Simulation summary

HSE06 gives CaHfO3 (calcium hafnium oxide) [#161] a calculated bandgap of 6.41 eV.
HSE06 gives Lu31ScO32(O2)16 [#8] a calculated bandgap of 5.88 eV.
DD-RSH-CAM with spin-orbit coupling predicts that Be15SnSe8S8 [#42] has a calculated bandgap of 1.58 eV.
r2SCAN gives ScPd7As2 [I4/mmm] a calculated bandgap of 0.00 eV.
QSGW gives monoclinic InNbO4 a calculated bandgap of 6.21 eV.
DD-RSH-CAM with spin-orbit coupling predicts that InSbS3 [Cmc21] has a calculated bandgap of 1.14 eV.
HSE06 predicts that CsGd2CuS4 (cesium gadolinium copper sulfide) [#63] has a calculated bandgap of 1.96 eV.
HSE06 gives Pb8Te (lead telluride) [#139] a calculated bandgap of 0.00 eV.
In the lab, ZnGeAs2 (I-42d) shows a band gap of 1.15 eV. r2SCAN predicts that chalcopyrite ZnGeAs2 [I-42d] has a calculated bandgap of 0.60 eV.
HSE06 gives SrZn4O5 (strontium zinc oxide) [#186] a calculated bandgap of 2.35 eV.
When SiO2 (amorphous, fused silica) is measured, the band gap is 9.0 eV (298 K). HSE06 gives SiO2 [#8] a calculated bandgap of 7.45 eV.
HSE06 predicts that TiGeTe4 [#36] has a calculated bandgap of 0.62 eV.
HSEsol gives Mg8Ga16Te16Se15S [P1] a calculated bandgap of 2.35 eV.
HSE06 gives Cu3PSe2S2 [#31] a calculated bandgap of 1.58 eV.
HSE06 gives K3Au3I8 (potassium gold iodide) [#15] a calculated bandgap of 1.11 eV.
HSE06 gives Zr3PdC [Cmcm] a calculated bandgap of 0.00 eV.
HSE06 predicts that Al2SiTe [C2/m] has a calculated bandgap of 0.65 eV.
r²SCAN+rVV10 gives Cs2PdAg2 intermetallic [#166] a calculated bandgap of 0.00 eV.
HSE06+D3 predicts that BiGeTe3 [#162] has a calculated bandgap of 0.29 eV.
r²SCAN+rVV10 gives KCuHfTe3 (potassium copper hafnium telluride) [#63] a calculated bandgap of 0.00 eV.
r²SCAN+U gives PbMg4Fe3P16O48 [P-1] a calculated bandgap of 3.52 eV.
G0W0 with spin-orbit coupling predicts that Cd2Zn3S5 (cadmium zinc sulfide) [#5] has a calculated bandgap of 3.00 eV.
r2SCAN predicts that Nb16V15O76(SeO4) [#8] has a calculated bandgap of 0.00 eV.
HSE06 gives Sr2Hf7O16 (strontium hafnium oxide) [#148] a calculated bandgap of 6.16 eV.